Calculated properties

compound  symmetry  case  theory  result  experiment
K3Mn(CO3)As  P21  -  r2SCAN meta-GGA  volume 19.2 Å³ per atom  -
K2CuF4 (potassium copper fluoride)  Cmce  bands: r2scan  constrained RPA (on r²SCAN's bands without spin)  repulsion U in the frontier d bands by constrained RPA 3.2 eV; ratio U/W of the frontier d bands by constrained RPA 7.21; ratio of the cost of moving an electron between two ions to its orbitals' spread by hopping 7.69  -
LiAgSnTe2 (lithium silver tin telluride)  P4/nmm  -  HSEsol  magnetic moment 0.00 μB per atom  -
CsAlTeS  P-1  -  HSEsol  calculated band gap 3.39 eV  -
Bi7Sb (bismuth antimonide)  R3m  -  r²SCAN+D4  formation energy 0.00 eV per atom  -
C40 VSi2  -  -  r2SCAN meta-GGA  density 4.75 g/cm³; energy above competing phases -115 meV/atom; cohesive energy 5.13 eV/atom; states at Fermi level 0.52 per eV per atom  density 4.5 g/cm³ (hexagonal)
UBe2Ge2 (uranium beryllium germanide)  I4/mmm  -  GGA-PBE  volume 15.5 Å³ per atom  -
intermetallic LaPt5Bi  R-3m  spin-restricted  r2SCAN meta-GGA  volume 19.4 Å³ per atom  -
intermetallic Hf3Ir2Pt13Sn2  P4/mmm  -  GGA-PBE  formation energy -0.74 eV per atom  -
KClO4  I41/a  -  r2SCAN meta-GGA  volume 14.9 Å³ per atom  KClO4 (Pnma): volume 14.80 Å³/atom (120 K, diffraction)
SrMgZnN2 (strontium magnesium zinc nitride)  P-3m1  -  HSEsol  volume 13.4 Å³ per atom  -
Co3Pt2O6(OH)4  P-1  -  r2SCAN meta-GGA  volume 9.4 Å³ per atom  -